Calculated properties

We ran MACE-MPA-0+D3(BJ) (machine-learned potential) on orthorhombic Pb2ZrTiO6 (Pmm2) and found that its lowest ω_opt(Γ) (< 0 if imaginary) is 17.76 cm-1.
We ran DFT (LDA) on SnSi5 (P3m1) (+3.6% shear strain between [0001] and [11-20]) and found that its lowest ω_opt(Γ) (< 0 if imaginary) is 64.21 cm-1.
When cubic Li2ZnAl (Fm-3m) is calculated with DFT-PBEsol, the lowest ω_opt(Γ) (< 0 if imaginary) is 136.0 cm-1.
We ran PET-OMat-S (machine-learned potential) on tetragonal Nb3SnS8 (P-4m2) and found that its lowest ω_opt(Γ) (< 0 if imaginary) is -99.95 cm-1.
We ran MACE-MPA-0 (machine-learned potential) on Cu2GaInO4 (P-3m1) and found that its lowest ω_opt(Γ) (< 0 if imaginary) is 44.72 cm-1.
When BaAl2 (Fd-3m) is calculated with PW91, the lowest ω_opt(Γ) (< 0 if imaginary) is 97.84 cm-1.
When low cristobalite (SiO2) (+2.4% strain along the [100] axis, no transverse cell relaxation) is calculated with DFT-PBEsol, the lowest ω_opt(Γ) (< 0 if imaginary) is 29.79 cm-1, the average ε∞ is 2.225 and the isotropically averaged refractive index n(λ → ∞) is 1.492. Experimentally, unstrained SiO2 (P41212) has an electronic permittivity of 2.2 (along c). Experimentally, unstrained SiO2 (cristobalite, P41212) has a refractive index of 1.48 (average index).
When monoclinic Cs2BiSbTe4 (C2/m) is calculated with DFT-PBEsol, the lowest ω_opt(Γ) (< 0 if imaginary) is 42.51 cm-1.